{"compound": "BiCdO2I", "space_group": "I4mm, #107", "method": "r2SCAN+rVV10", "ρ_calc [g/cc]": 7.83, "energy above the convex hull of competing phases [meV atom⁻¹]": 28, "E_coh [eV atom⁻¹]": 3.37}
{"compound": "intermetallic Fe11Co3Ir2", "space_group": "P4/mmm, #123", "method": "DFT-r2SCAN", "ρ_calc [g/cc]": 10.12, "energy above the convex hull of competing phases [meV atom⁻¹]": 15, "E_coh [eV atom⁻¹]": 5.14, "density of states at the Fermi energy [per eV per atom]": 0.40}
{"compound": "ordered Li2PdSn0.5Si0.5", "space_group": "P-4m2, #115", "method": "DFT-r2SCAN", "bulk modulus [GPa]": 79}
{"compound": "SrAu2ThO4 (strontium gold thorium oxide)", "space_group": "P2/m, #10", "method": "DFT-HSE06", "magnetization M [μB per atom]": 0.0}
{"compound": "Cs2LiLaAs2 (cesium lithium lanthanum arsenide)", "space_group": "Ibam, #72", "method": "DFT-r2SCAN", "ρ_calc [g/cc]": 4.26, "energy above the convex hull of competing phases [meV atom⁻¹]": 71, "E_coh [eV atom⁻¹]": 3.03}
{"compound": "CsScCrF6 (cesium scandium chromium fluoride)", "space_group": "I-4m2, #119", "method": "r2SCAN+U", "theoretical energy band gap [eV]": 3.0}
{"compound": "BaCuSi2O6", "space_group": "P2/m", "experiment": "BaCuSi2O6 (I41/acd): volume = 14.07 Å³/atom (293 K, diffraction)", "method": "DFT-r2SCAN", "mean atomic volume [Å³/atom]": 15}
{"compound": "TbNiPtGe (terbium nickel platinum germanide)", "space_group": "P2_1/c, #14", "system": "no spin", "method": "DFT-PBE", "E_f [eV atom⁻¹]": -0.8}
{"compound": "PtAl2O4H", "space_group": "R-3m", "method": "DFT-PBE", "theoretical energy band gap [eV]": 0.0}
{"compound": "Cs2Cu2SnSe4 (cesium copper tin selenide)", "space_group": "Cm, #8", "method": "DFT-HSE06", "ρ_calc [g/cc]": 4.78}
{"compound": "lanthanum trihydroxide (La(OH)3)", "space_group": "Pmn2_1, #31", "method": "r2SCAN+D4", "magnetization M [μB per atom]": 0.0}
{"compound": "CsCaFe4As4 (cesium calcium iron arsenide)", "space_group": "P4/mmm, #123", "method": "DFT-r2SCAN", "mean atomic volume [Å³/atom]": 21}
{"compound": "ordered NaLaSn0.5Ge0.5", "space_group": "Pmm2, #25", "method": "DFT-r2SCAN", "mean atomic volume [Å³/atom]": 29}
{"compound": "Ca2VN3 (calcium vanadium nitride)", "space_group": "Cmcm, #63", "method": "DFT-HSE06", "theoretical energy band gap [eV]": 1.1}
{"compound": "ilmenite FeTiO3", "space_group": "R-3", "experiment": "volume = 10.53 Å³/atom (diffraction)", "method": "DFT-r2SCAN", "mean atomic volume [Å³/atom]": 10}
{"compound": "intermetallic Ta2RuOs", "space_group": "I4/mmm, #139", "method": "DFT-PBE", "mean atomic volume [Å³/atom]": 16}